The (11-20) surface of BeZn2SSe2 in P3m1 (7.6 Å thick layer) was studied in hybrid DFT (HSE06), where its ionization potential equals 6.50 eV.
Measurements on the (110) surface of GaSb (F-43m) find an ionisation energy of 4.76 eV (single crystal, (110) face, photoelectric threshold). The (110) surface of cubic gallium antimonide (4.3 Å thick layer) was studied in LAK, where its ionization potential equals 4.90 eV.
Within PBE+D3(BJ), a 2D slab of tin disulfide is found to have an ionization potential of 6.81 eV.
The (10-10) surface of lutetium fluoride in P-3m1 (9.9 Å thick layer) was studied in HSE06@PBE, where its ionization potential equals 11.22 eV.
The (110) surface of SnPbS2 in P4/mmm (11.7 Å film) was studied in DFT (r2SCAN), where its ionization potential equals 4.30 eV.
Within PBE+D3(BJ), a sheet of PbSnI4 in P2/m (1 layer) is found to have an ionization potential of 5.94 eV.
The (11-20) surface of ordered Ga0.5Al0.5N in P3m1 (9.4 Å thick layer) was studied in DFT (PBE), where its ionization potential equals 5.82 eV.
A sheet of AlBN2 was studied in PBE+D3(BJ), where its ionization potential equals 5.23 eV.
Within DFT (PBE), the (11-20) surface of ordered Hg0.5Cd0.5Se in P3m1 (4.4 Å thick layer) is found to have an ionization potential of 5.71 eV.
Within HSE06+D3(BJ), a thin film exposing the (001) face of tin dioxide (t ≈ 8 Å, outermost O atoms replaced with Se) is found to have an ionization potential of 6.48 eV.
Within revPBE, the (001) surface of m-zirconium dioxide (5.2 Å thick layer) is found to have an ionization potential of 6.94 eV.
A 2D slab of PbSnI6 in R3 (2-layer) was studied in DFT (LDA), where its ionization potential equals 6.32 eV.
Within DFT (PBE), the (110) surface of ordered Sb2Se1.5Te1.5 in P-1 (14.0 Å thick layer) is found to have an ionization potential of 4.81 eV.
In experiments on ZrS2 (P-3m1), the ionisation energy is 6.9 eV (single crystal, (001) face, photoemission threshold). The (010) surface of ZrS2 in P21/c (12.7 Å film) was studied in DFT (PBEsol), where its ionization potential equals 4.14 eV.
Within DFT (r2SCAN), the (001) surface of orthorhombic zinc monoarsenide (11.5 Å thick layer) is found to have an ionization potential of 4.91 eV.
The (10-10) surface of wurtzite Si0.5Ge0.5 in P63mc (H-passivated thin film, t = 10.2 Å) was studied in optB88-vdW, where its ionization potential equals 4.70 eV.
The (010) surface of ordered InP0.75As0.25 in Cm (4.2 Å thick layer) was studied in DFT (r2SCAN), where its ionization potential equals 5.73 eV.
Within DFT (LDA), the (100) surface of Sc2S2Se in I-4m2 (7.5 Å thick layer) is found to have an ionization potential of 5.85 eV.
The (010) surface of Rb2Cs2Se3S3 in Cm (15.9 Å thick layer) was studied in DFT (LDA), where its ionization potential equals 4.44 eV.
In the lab, ZnS (phase not stated) shows an ionisation energy of 7.5 eV (photothreshold). The (10-10) surface of wurtzite zinc sulphide (6.6 Å thick layer) was studied in WC, where its ionization potential equals 5.88 eV.
Within r2SCAN+rVV10, a 2D slab of SnBiSbTe4 in R3m (1 ML) (remark: doubtful) is found to have an ionization potential of 5.10 eV.
In experiments on CsCl (Pm-3m), the ionisation energy is 7.71 eV (photoelectric threshold). The (001) surface of B1 cesium chloride (13.8 Å thick layer) was studied in DFT (PBEsol), where its ionization potential equals 5.82 eV.
Within DFT (PBE), the (010) surface of ordered Sn0.5Ge0.5N in Ima2 (3.9 Å thick layer) is found to have an ionization potential of 4.95 eV.
The (010) surface of Cu2InAlO4 in C2/m (6.2 Å thick layer) was studied in DFT (PBE), where its ionization potential equals 4.78 eV.